Zn3STe2 (space group C222)
functional: DFT (r2SCAN)
formation energy: -0.48 eV/atom

Ca2MgPt4Ge3 (space group P-4m2)
functional: r2SCAN+SOC
remark: doubtful: it includes the strain energy of another functional's geometry
formation energy: -0.85 eV/atom

LiMnAu4Zn2 (space group P4/mmm), cell parameters taken from MnFeAu4Zn2
functional: PBEsol+DMFT
largest lasting moment of a d shell in the paramagnet: 3.750 μB
largest instantaneous moment of a d shell: 3.844 μB

CuCoCl3 (space group Cmc21)
functional: r2SCAN+D3(BJ)
largest spin moment on one atom: 2.523 μB

YAgSSe (space group P21), pressure: 4 GPa
functional: DFT (r2SCAN)
volume: 21.9 Å³/atom

CdAg4As2 (space group R-3m)
functional: DFT-LDA
density of states within about 0.2 eV of the Fermi level: 0.206 states/eV per atom

FeCuC5N6O (space group I4mm), +1.6% biaxial strain in (110), no Poisson relaxation
functional: hybrid DFT (HSE06)
calculated band gap: 3.90 eV

Ca2Fe2Cu (space group Immm)
functional: DFT (r2SCAN)
remark: not the ground state
bulk modulus: 44 GPa

SrSc2HfO6 (space group P4/mmm)
functional: DFT (PBEsol)
volume: 12.4 Å³/atom

Lu3O8 (space group P-62m), cell parameters taken from U3O8
functional: LDA+U
density of states within about 0.4 eV of the Fermi level: 1.652 states/eV per atom

C2As2F12N2Te4 (space group P21/c)
functional: HSE06+D3
shortest distance from N to its first shell of neighbours: 1.153 Å
longest distance from N to its first shell of neighbours: 1.153 Å

Sn3Te4 (space group C2/m), pressure: 4.5 GPa
functional: optB88-vdW
calculated band gap: 0.00 eV

Rb2BaPtO4 (space group I-4m2)
functional: DFT (PBEsol)
volume: 18.2 Å³/atom

AgAlGeO4 (space group I-4), I-4 order with 33% unlike pairs
functional: HSE12s
calculated band gap: 2.73 eV

NiB4 (space group R-3m)
functional: PET-OMat-S (machine-learned potential)
formation energy: 0.01 eV/atom

Ba2IrAu (space group R3m), +2.4% biaxial strain in the (0001) plane
functional: DFT (r2SCAN)
mean Fermi velocity: 2.146 10⁵ m/s
mean in-plane stress, positive in tension: 2.056 GPa

Nb2Mo5 (space group I4/mmm), +1.6% axial strain in the [110] direction
functional: AM05
calculated band gap: 0.00 eV

Sc2NbSb (space group P4/mmm)
functional: DFT-LDA
remark: doubtful: it includes the strain energy of another functional's geometry
formation energy: -0.37 eV/atom

V3Co2 (space group C2/c)
functional: DFT (r2SCAN)
density of states within about 0.2 eV of the Fermi level: 1.142 states/eV per atom

S (space group P41212), at 4 GPa
functional: HSE06+D3(BJ)
remark: doubtful
density of states within about 0.2 eV of the Fermi level: 0.310 states/eV per atom

Ru2CuAl4 (space group R-3m)
functional: DFT (PBEsol)
density of states within about 0.2 eV of the Fermi level: 0.279 states/eV per atom

Y3ScO6 (space group R-3)
functional: DFT-LDA
calculated smallest direct gap: 4.486 eV

Cu6BiSn (space group P-6m2)
functional: DFT (r2SCAN)
volume: 15.0 Å³/atom

Sr4NbSb3O14 (space group Cm), -2% biaxial strain in the (001) plane
functional: DFT (PBEsol)
energy relative to the unstrained cell: 10.29 meV/atom
mean in-plane stress, positive in tension: -5.763 GPa

M'-LuTaO4, (100) in-plane biaxial strain of +2%
functional: DFT (r2SCAN)
lattice constant a: 5.009 Å
lattice constant b: 5.531 Å
lattice constant c: 5.356 Å
density: 9.449 g/cm³
mean distance to the nearest neighbour: 1.979 Å
shortest distance from Lu to its first shell of neighbours: 2.245 Å
measured: LuTaO4 (M'-type fergusonite, P2/a, P2/c): a = 5.237, b = 5.424, c = 5.058 Å (ceramic, P2/a setting, powder XRD, on the paper's own axes); unstrained LuTaO4 (phase not stated): density = 9.75 g/cm³

Sn4SSe2Te (space group P4/mmm)
functional: DFT (PBEsol)
formation energy: -0.38 eV/atom

RhSn (space group P213)
functional: DFT (PBEsol)
calculated band gap: 0.00 eV

TaO2 (space group I41/a)
functional: DFT (r2SCAN)
highest zone-centre vibration of the computed cell: 789.5 cm⁻¹

Co3CuNi2 (space group P3m1)
functional: DFT (r2SCAN)
density of states within about 0.2 eV of the Fermi level: 0.831 states/eV per atom
spin polarisation near the Fermi level: -67.55 %
largest spin moment on one atom: 1.869 μB

BaRh3Zn2 (space group P6/mmm), -3.6% biaxial strain in (0001), no Poisson relaxation
functional: hybrid DFT (HSE06)
energy relative to the unstrained cell: 40.31 meV/atom
mean in-plane stress, positive in tension: -10.87 GPa

Zr4AlIn (space group Cm)
functional: r2SCAN+rVV10
remark: doubtful: it includes the strain energy of another functional's geometry
formation energy: -0.38 eV/atom

CoPt7 (space group Fm-3m), (001) in-plane biaxial strain of -1%
functional: DFT (PBEsol)
spin polarisation near the Fermi level: -33.13 %
largest spin moment on one atom: 2.061 μB
magnetocrystalline anisotropy per volume (positive for an easy axis): 0.301 MJ/m³
orbital moment of the most magnetic element: 0.024 μB
energy relative to the unstrained cell: 3.224 meV/atom
mean in-plane stress, positive in tension: -3.584 GPa